DFT results

Calculations on a nanosheet of ordered GeS0.5Se0.5 with HSE06@PBE yield a calculated widest gap near the Fermi level of 1.601 eV and a calculated gap between filled and empty levels of 1.601 eV.

With PBE, we obtain for Va_Se^× (next to 3 Cd and 1 Zn) in Cd2ZnSe2Te in P3m1 (supercell of 24 atoms) a calculated widest gap near the Fermi level of 1.020 eV and a calculated gap between filled and empty levels of 1.020 eV.

Calculations on Va_Si^× in silicon dioxide (SiO2) in P6_322 (supercell of 36 atoms) with HSEsol yield a calculated widest gap near the Fermi level of 4.244 eV, a calculated gap between filled and empty levels of 0.337 eV, a net spin moment of the cell of 4 μB and a largest spin moment on one atom of 0.874 μB. When undoped SiO2 (amorphous, fused silica) is measured, the band gap is 9.0 eV (298 K).

With HSE06@PBE, we obtain for a neutral Si-on-Ge antisite in SiGe in Pmma (32-atom cell) a calculated widest gap near the Fermi level of 0.920 eV and a calculated gap between filled and empty levels of 0.920 eV. Measurements on Si0.5Ge0.5 (alloy, amorphous) find an optical gap of 1.43 eV (film, hydrogenated a-Si,Ge:H, about 50 at.% Ge, magnetron sputtered, Tauc plot).

With PBE, we obtain for H_i^× in ordered Al0.5Ga0.5N in P3m1 (supercell of 36 atoms) a calculated widest gap near the Fermi level of 2.368 eV and a calculated gap between filled and empty levels of 0.000 eV.

Calculations on Sb substituting for Te in wurtzite MgTe in P63mc (1 in 18) with HSE06 yield a calculated widest gap near the Fermi level of 2.165 eV, a calculated gap between filled and empty levels of 0.611 eV, a net spin moment of the cell of 1 μB and a largest spin moment on one atom of 0.292 μB. Experiment gives undoped MgTe (β, wurtzite, P63mc) a band gap of 3.49 eV (direct).

Calculations on a neutral O vacancy (site 2 of 4) in Mg2ZnO3 in P-1 (24-atom cell) with HSE06@PBE yield a calculated widest gap near the Fermi level of 2.757 eV and a calculated gap between filled and empty levels of 2.757 eV.

With PBEsol+D3, we obtain for ZnLi6Cl8 in Fm-3m a calculated widest gap near the Fermi level of 4.292 eV and a calculated gap between filled and empty levels of 4.292 eV.

With PBEsol0, we obtain for GaIn2P3 in P3m1 a calculated widest gap near the Fermi level of 2.068 eV and a calculated gap between filled and empty levels of 2.068 eV.

Calculations on ordered In0.4Ga0.4Al0.2P in Cm with HSE06@PBE yield a calculated widest gap near the Fermi level of 1.738 eV and a calculated gap between filled and empty levels of 1.738 eV.

Calculations on Va_O^× (next to 1 I and 1 Mg) in MgI2O6 in P3 (supercell of 27 atoms) with HSE06@PBE yield a calculated widest gap near the Fermi level of 3.061 eV and a calculated gap between filled and empty levels of 3.061 eV.

With rev-vdW-DF2, we obtain for ordered Mo0.75W0.25S2 in Imm2 a calculated widest gap near the Fermi level of 0.881 eV and a calculated gap between filled and empty levels of 0.881 eV.

Calculations on Va_H^× in hexagonal CdH2O2 (supercell of 30 atoms) with LDA yield a calculated widest gap near the Fermi level of 1.529 eV and a calculated gap between filled and empty levels of 0.000 eV. Experiment gives CdH2O2 (P-3m1) a band gap of 4.45 eV (nanostructure, 40 nm, optical absorption).

Calculations on ordered BaZr0.5Ti0.5O3 in Fm-3m with PBEsol yield a calculated widest gap near the Fermi level of 2.362 eV and a calculated gap between filled and empty levels of 2.362 eV. As measured, BaZr0.5Ti0.5O3 (alloy, Pm-3m) has a band gap of 3.3 eV (diffuse reflectance).

Calculations on beta-magnesium orthosilicate with HSE06@PBE yield a calculated widest gap near the Fermi level of 6.612 eV and a calculated gap between filled and empty levels of 6.612 eV. In experiments on Mg2SiO4 (forsterite, Pnma), the band gap is 7.8 eV.

With B3LYP, we obtain for ScInO3 in P63/mmc a calculated widest gap near the Fermi level of 4.324 eV and a calculated gap between filled and empty levels of 4.324 eV.